Computed values

barium hafnium oxide (Ba3Hf2O7) (I4/mmm, tetragonal), +1.5% biaxial (100) strain at constant perpendicular cell length
functional: HSE06
calculated band gap: 5.07 eV

BaSrSb2O4Cl2 (Amm2, orthorhombic)
functional: HSE06
calculated band gap: 4.05 eV

HfMo3S5Te3 (P3m1)
functional: r2SCAN
density of states within about 0.4 eV of the Fermi level: 0.204 states/eV per atom
spin polarisation near the Fermi level: 26.46 %
largest spin moment on one atom: 0.259 μB

B19 MoIr (Pmma, orthorhombic), -3% strain applied along the [001] axis
functional: PBEsol
density of states within about 0.2 eV of the Fermi level: 0.637 states/eV per atom
mean Fermi velocity: 6.040 10⁵ m/s
uniaxial stress, positive in tension: -16.98 GPa

W2NiAl3 (R-3m), -4.5% uniaxial strain along [0001], other dimensions held
functional: r2SCAN
mean distance to the nearest neighbour: 2.421 Å
shortest distance from Ni to its first shell of neighbours: 2.311 Å
longest distance from Ni to its first shell of neighbours: 2.311 Å

BaGa4Zn3 intermetallic (P4/mmm, tetragonal)
functional: r2SCAN+SOC
volume: 20.2 Å³ per atom

MgCdZn4Se2Te4 (C222, orthorhombic)
functional: PBEsol
remark: doubtful
static dielectric constant: 10.9

ordered Ba0.5Sr0.5O2 (Cmmm, orthorhombic), +1% biaxial (100) strain at constant perpendicular cell length
functional: RS-DDH
calculated band gap: 5.50 eV

zirconium gallium selenide (ZrGaSe) (P4/nmm, tetragonal)
functional: PBEsol
resistivity from phonons at 300 K (in the basal plane): 20.74 μΩ cm
resistivity from phonons at 300 K (along c): 93.06 μΩ cm
electron-phonon coupling constant λ: 0.474
electrons' mean free path at 300 K: 6.060 nm

MgIr2Ga (P4/mmm), +1.5% biaxial strain in the (100) plane
functional: r2SCAN
lowest optical phonon at the zone centre (negative if imaginary): 88.17 cm⁻¹

Cs2Au2Zn2TeSe3 (Cm)
functional: PBEsol
bulk modulus: 21 GPa

zirconium titanium platinum silicide (ZrTiPt2Si2) (P-4m2, tetragonal), -2.4% biaxial (100) strain at constant perpendicular cell length
functional: r2SCAN
lowest optical phonon at the zone centre (negative if imaginary): 109.0 cm⁻¹
mean electronic relative permittivity: 15.44
long-wavelength refractive index (mean over directions): 3.929

strontium calcium arsenide (SrCa2As2) (P-3m1, trigonal)
functional: PET-OMat-S (machine-learned potential)
elastic constant C44: 29.25 GPa
Poisson's ratio (Hill average): 0.260
longitudinal speed of sound in a polycrystal: 4.327 km/s
transverse speed of sound in a polycrystal: 2.465 km/s
elastic Debye temperature: 259.4 K

chalcopyrite CuGaS2
functional: HISS+SOC
calculated smallest direct gap: 2.876 eV
experiment: band gap = 2.53 eV (with an exciton binding energy of 29 meV added, extrapolated to 0 K, by photoluminescence, on a single crystal)

HfZr2S4Se2 (P-3m1, trigonal)
functional: r2SCAN+D3(BJ)
remark: without LO-TO splitting
highest zone-center phonon frequency: 336 cm⁻¹

rubidium tin indium chloride (RbSnInCl6) (P312, trigonal)
functional: r2SCAN
mean electron effective mass: 1.16 electron masses

PtCu3 (Pm-3m), +1.2% biaxial strain in the (001) plane
functional: MEAM (force field)
remark: without LO-TO splitting
highest zone-center phonon frequency: 201 cm⁻¹

ruthenium platinum phosphide (RuPtP) (F-43m, cubic)
functional: SOGGA
volume: 14.1 Å³ per atom

LaNi2AsN (Cmcm, orthorhombic)
functional: LDA
remark: doubtful: it includes the strain energy of another functional's geometry
formation energy: -0.88 eV per atom

CdCN2 (R-3m), +1.5% uniaxial strain along [11-20]
functional: HSE06
calculated smallest direct gap: 3.650 eV

MgZnSi2Sb2P2 (C2)
functional: PET-OMAD-S (machine-learned potential)
transverse speed of sound in a polycrystal: 2.678 km/s
elastic Debye temperature: 310.3 K

Mg2Cd2Zn2Te5Se (Pm, monoclinic)
functional: LDA
remark: doubtful: it includes the strain energy of another functional's geometry
energy of mixing from MgCdZnTe3 and MgCdZnSe3 in the R3m structure: -10.02 meV/atom

tetragonal SrHfO3 (I4/mcm, tetragonal), +4.5% biaxial (100) strain at constant perpendicular cell length
functional: HISS
calculated smallest direct gap: 6.063 eV
experiment: SrHfO3 (Pnma): band gap = 6.1 eV (film, spectroscopic ellipsometry)

LaEuPd6Au4 intermetallic (Immm, orthorhombic)
functional: r2SCAN
longitudinal speed of sound in a polycrystal: 3.973 km/s
transverse speed of sound in a polycrystal: 2.012 km/s
elastic Debye temperature: 249.9 K